{"formula": "monoclinic Cs3GeSe3", "sg": "C2/m", "experiment": "Cs3GeSe3 (C2/c): volume = 37.58 Å³/atom (293 K, diffraction)", "xc": "r2SCAN+rVV10", "average volume per atom [Å³ per atom]": 38.1}
{"formula": "C10H8Cl2O4", "sg": "P-1", "experiment": "volume = 11.64 Å³/atom (295 K, diffraction)", "xc": "r2SCAN+rVV10", "average volume per atom [Å³ per atom]": 10.6}
{"formula": "monoclinic Tl2SrI8", "sg": "C2/m", "xc": "r2SCAN+rVV10", "average volume per atom [Å³ per atom]": 47.5}
{"formula": "Ca2Pd3AuSn4", "sg": "P-4m2", "xc": "r²SCAN", "average volume per atom [Å³ per atom]": 22.7}
{"formula": "hexagonal ErHSe", "sg": "P-6m2", "xc": "r²SCAN", "average volume per atom [Å³ per atom]": 16.0}
{"formula": "HfZrCoIr", "sg": "F-43m", "xc": "r²SCAN", "average volume per atom [Å³ per atom]": 17.1}
{"formula": "MnNi6As", "sg": "P4/mmm", "xc": "r²SCAN", "average volume per atom [Å³ per atom]": 11.2}
{"formula": "monoclinic Ba3Rh4Zn2", "sg": "C2/m", "xc": "r²SCAN", "average volume per atom [Å³ per atom]": 23.9}
{"formula": "tetragonal CaRh2Ga2B", "sg": "P4/mmm", "xc": "r²SCAN", "average volume per atom [Å³ per atom]": 16.0}
{"formula": "LiLa2Ni4Si3", "sg": "P-4m2", "xc": "r²SCAN", "average volume per atom [Å³ per atom]": 16.1}
{"formula": "trigonal PbYSbI2", "sg": "P3m1", "xc": "r2SCAN+rVV10", "average volume per atom [Å³ per atom]": 36.6}
{"formula": "hexagonal GeTaS2", "sg": "P6_3/mmc", "xc": "r²SCAN", "average volume per atom [Å³ per atom]": 19.5}
{"formula": "orthorhombic Hf2Co5B4", "sg": "Fmmm", "xc": "r²SCAN", "average volume per atom [Å³ per atom]": 10.3}
{"formula": "triclinic CaCoO3", "sg": "P-1", "xc": "r2SCAN+U", "average volume per atom [Å³ per atom]": 11.3}
{"formula": "VCr2Co5", "sg": "I4/mmm", "xc": "r²SCAN", "average volume per atom [Å³ per atom]": 11.6}
{"formula": "orthorhombic Ba2ScInSe5", "sg": "Cmc2_1", "xc": "r2SCAN+rVV10", "average volume per atom [Å³ per atom]": 28.7}
{"formula": "trigonal RaSr2MgSi2O8", "sg": "P-3m1", "xc": "r²SCAN", "average volume per atom [Å³ per atom]": 13.4}
{"formula": "monoclinic K3ReCl7", "sg": "Cm", "xc": "r2SCAN+rVV10", "average volume per atom [Å³ per atom]": 28.5}
{"formula": "tetragonal CsNa2TaO4", "sg": "I-42m", "xc": "r²SCAN", "average volume per atom [Å³ per atom]": 17.9}
{"formula": "orthorhombic CaIrIn2Al2", "sg": "Pmma", "xc": "r²SCAN", "average volume per atom [Å³ per atom]": 20.6}
{"formula": "Nd3FeGaSe7", "sg": "P63", "experiment": "volume = 24.27 Å³/atom (293 K, diffraction)", "xc": "r²SCAN", "average volume per atom [Å³ per atom]": 25.0}
{"formula": "monoclinic Ta2Te3", "sg": "P2_1/m", "experiment": "Ta2Te3 (C2/m): volume = 25.83 Å³/atom (diffraction)", "xc": "r2SCAN+rVV10", "average volume per atom [Å³ per atom]": 26.3}
{"formula": "rhombohedral Au2SiSb", "sg": "R-3m", "xc": "r²SCAN", "average volume per atom [Å³ per atom]": 20.2}
{"formula": "trigonal Pb2Br3Cl", "sg": "P3m1", "xc": "r2SCAN+rVV10", "average volume per atom [Å³ per atom]": 34.0}
{"formula": "K2NiF4-type Ba2ZrS4", "xc": "r2SCAN+rVV10", "average volume per atom [Å³ per atom]": 27.7}
{"formula": "Cu2ReCl6", "sg": "R-3", "xc": "r2SCAN+rVV10", "average volume per atom [Å³ per atom]": 21.1}
{"formula": "Hf2NbC2", "sg": "C2/c", "xc": "r²SCAN", "average volume per atom [Å³ per atom]": 14.4}
{"formula": "monoclinic C3H8N2S2", "sg": "P2_1/c", "experiment": "volume = 10.41 Å³/atom (293 K, diffraction)", "xc": "r2SCAN+rVV10", "average volume per atom [Å³ per atom]": 9.9}
{"formula": "C7H7NS5", "sg": "P21/c", "xc": "r2SCAN+rVV10", "average volume per atom [Å³ per atom]": 13.3}
{"formula": "monoclinic Rb2Cu3F8", "sg": "C2/m", "xc": "r²SCAN", "average volume per atom [Å³ per atom]": 16.4}
{"formula": "hexagonal YMg7", "sg": "P-6m2", "xc": "r²SCAN", "average volume per atom [Å³ per atom]": 24.3}
{"formula": "BaMg2Sn4", "sg": "Immm", "xc": "r²SCAN", "average volume per atom [Å³ per atom]": 30.1}